Computed values

## SrMo$_{0.75}$Fe$_{0.25}$O$_3$ in P4/mmm, random solid solution
r2SCAN+U results
heat of formation: -2.6 eV per atom

## AgInSe$_{0.208}$S$_{1.792}$ in I$\bar{4}$2d, random solid solution
r2SCAN+rVV10 results
heat of formation: -0.5 eV per atom

## monoclinic NiCo2Se4 in C2/m
r²SCAN results
heat of formation: -0.3 eV per atom

## Mg$_{0.889}$Zn$_{0.111}$Te in F$\bar{4}$3m, random solid solution
r2SCAN+rVV10 results
heat of formation: -1.0 eV per atom

## Cu$_{0.75}$Ag$_{2.25}$PSe$_4$ in Pmn2$_1$, random solid solution
r²SCAN results
heat of formation: -0.2 eV per atom

## Cu$_5$Sc$_5$O$_{13}$ (copper scandium oxide) in P1
r²SCAN results
heat of formation: -2.4 eV per atom

## SnS1.259Te0.741 in P-3m1, random alloy
r2SCAN+rVV10 results
heat of formation: -0.3 eV per atom

## MnS$_2$ (manganese sulfide) in Pnnm
r²SCAN results
heat of formation: -0.6 eV per atom
experiment: MnS2 (Pa-3): formation enthalpy = -210 kJ/mol (298 K, thermochemical tables)